Calculated properties

According to DFT-r2SCAN, HfTiN$_2$ [P4/mmm] (cell parameters taken from HfZrN$_2$) has an elastic constant C13 of 85.31 GPa, an elastic constant C33 of 366.6 GPa, an elastic constant C44 of 134.1 GPa, a Poisson's ratio (Hill average) of 0.199, a longitudinal speed of sound in a polycrystal of 6.383 km/s and a transverse speed of sound in a polycrystal of 3.914 km/s.
According to r²SCAN+rVV10, MgZnGe2O6 [R3] has an elastic constant C13 of 97.86 GPa, an elastic constant C33 of 300.5 GPa, an elastic constant C44 of 65.35 GPa, a Poisson's ratio (Hill average) of 0.298, a longitudinal speed of sound in a polycrystal of 7.481 km/s and a transverse speed of sound in a polycrystal of 4.014 km/s.
At the DFT-PBE level, HfWC2 [P4/mmm] shows an elastic constant C13 of 113.1 GPa, an elastic constant C33 of 686.0 GPa, an elastic constant C44 of 176.2 GPa, a Poisson's ratio (Hill average) of 0.226, a longitudinal speed of sound in a polycrystal of 6.308 km/s and a transverse speed of sound in a polycrystal of 3.752 km/s.
According to DFT-PBEsol, KCu3O2 [R-3m] has an elastic constant C13 of 41.76 GPa, an elastic constant C33 of 57.42 GPa, an elastic constant C44 of 4.65 GPa, a Poisson's ratio (Hill average) of 0.447, a longitudinal speed of sound in a polycrystal of 3.934 km/s and a transverse speed of sound in a polycrystal of 1.218 km/s.
According to DFT-PBE, Ga$_4$Al$_2$P$_3$As$_3$ [P3m1] has an elastic constant C13 of 29.66 GPa, an elastic constant C33 of 156.1 GPa, an elastic constant C44 of 35.83 GPa, a Poisson's ratio (Hill average) of 0.242, a Vickers hardness (empirical estimate) of 6.631 GPa and a longitudinal speed of sound in a polycrystal of 5.645 km/s.
At the DFT-PBE level, α-GeTe [R3m] shows an elastic constant C13 of 18.06 GPa, an elastic constant C33 of 37.09 GPa, an elastic constant C44 of 26.40 GPa, a Poisson's ratio (Hill average) of 0.203, a longitudinal speed of sound in a polycrystal of 3.322 km/s and a transverse speed of sound in a polycrystal of 2.029 km/s. When it is measured, the Poisson's ratio is 0.27 (resonant ultrasound spectroscopy at room temperature), the longitudinal speed of sound is 3437 m/s and the transverse speed of sound is 1.8 km/s (polycrystal, resonant ultrasound spectroscopy).
At the DFT-PBE level, MgGeN$_2$ [R$\bar{3}$m] shows an elastic constant C13 of 42.17 GPa, an elastic constant C33 of 400.1 GPa, an elastic constant C44 of 125.2 GPa, a Poisson's ratio (Hill average) of 0.178, a longitudinal speed of sound in a polycrystal of 8.429 km/s and a transverse speed of sound in a polycrystal of 5.274 km/s.
At the rVV10 level, bct Sn [I4/mmm] shows an elastic constant C13 of 40.29 GPa, an elastic constant C33 of 60.93 GPa, an elastic constant C44 of 10.00 GPa, a Poisson's ratio (Hill average) of 0.400, a longitudinal speed of sound in a polycrystal of 2.845 km/s and a transverse speed of sound in a polycrystal of 1.164 km/s. Experimentally, Sn (I41/amd) has a transverse speed of sound of 1.67 km/s (298 K). Experimentally, Sn (phase not stated) has a longitudinal speed of sound of 3.32 km/s (plate (bulk) velocity). Experimentally, Sn (tetragonal, I41/amd) has a Poisson's ratio of 0.33 (298 K).
According to r²SCAN+D3(BJ), Ga$_2$TeSe [P6$_3$mc] has an elastic constant C13 of 8.39 GPa, an elastic constant C33 of 35.38 GPa and an elastic constant C44 of 9.75 GPa.
At the DFT-PBE level, PbCuPF [P4/mmm] shows an elastic constant C13 of 30.84 GPa, an elastic constant C33 of 273.4 GPa, an elastic constant C44 of 17.64 GPa, a Poisson's ratio (Hill average) of 0.292, a longitudinal speed of sound in a polycrystal of 3.623 km/s and a transverse speed of sound in a polycrystal of 1.965 km/s.
According to DFT-PBEsol, HgZnS$_2$ [P3m1] has an elastic constant C13 of 48.41 GPa, an elastic constant C33 of 128.9 GPa, an elastic constant C44 of 19.71 GPa, a Poisson's ratio (Hill average) of 0.350, a longitudinal speed of sound in a polycrystal of 3.942 km/s and a transverse speed of sound in a polycrystal of 1.893 km/s.
At the DFT-PBEsol level, AlInO$_3$ [R3c] shows an elastic constant C13 of 92.36 GPa, an elastic constant C33 of 250.9 GPa, an elastic constant C44 of 93.60 GPa, a Poisson's ratio (Hill average) of 0.263, a longitudinal speed of sound in a polycrystal of 7.164 km/s and a transverse speed of sound in a polycrystal of 4.061 km/s.
According to PBE+D3(BJ), HfTe$_2$ [P$\bar{3}$m1] has an elastic constant C13 of 13.93 GPa, an elastic constant C33 of 55.38 GPa and an elastic constant C44 of 22.60 GPa.
According to DFT (LDA), Sc2AlN3 [I-4m2] has an elastic constant C13 of 147.2 GPa, an elastic constant C33 of 216.3 GPa and an elastic constant C44 of 71.82 GPa.
According to DFT-PBEsol, TiInN$_2$ [P4/mmm] has an elastic constant C13 of 148.8 GPa, an elastic constant C33 of 289.1 GPa, an elastic constant C44 of 93.97 GPa, a Poisson's ratio (Hill average) of 0.288, a longitudinal speed of sound in a polycrystal of 7.085 km/s and a transverse speed of sound in a polycrystal of 3.867 km/s.
According to DFT-PBEsol, YScInN$_3$ [I4mm] has an elastic constant C13 of 121.3 GPa, an elastic constant C33 of 276.3 GPa, an elastic constant C44 of 116.7 GPa, a Poisson's ratio (Hill average) of 0.242, a longitudinal speed of sound in a polycrystal of 7.194 km/s and a transverse speed of sound in a polycrystal of 4.195 km/s.